beta-WB [Cmcm] by r2SCAN → volume 10.4 Å³ per atom; vs measured: WB (I41/amd): volume = 10.27 Å³/atom (diffraction)
CeB6 [Pm-3m], +1% uniaxial strain along [111] by PBE → volume 10.0 Å³ per atom; vs measured: unstrained CeB6 (Pm-3m): volume = 10.16 Å³/atom (338 K, diffraction)
ordered Ge0.1Si0.9 [R3m] by Tersoff (force field) → volume 20.3 Å³ per atom
TaNbV3Mn [R3m], -2% biaxial strain parallel to (0001) by PET-MAD-S 1.6 (machine-learned potential) → volume 14.3 Å³ per atom
Ta4ZrN5 [P-6m2] by PET-OMat-S (machine-learned potential) → volume 11.2 Å³ per atom
RbGdSiSe4 [P2_12_12_1] by PBE+U → volume 30.8 Å³ per atom
trigonal Te by PBE+D3(BJ) → volume 32.0 Å³ per atom; vs measured: volume = 34.00 Å³/atom (diffraction)
Bi [P4/nmm], at p = 4.5 GPa by PBEsol → volume 30.0 Å³ per atom; vs measured: Bi (R-3m) at ambient pressure: volume = 35.07 Å³/atom (78 K, diffraction)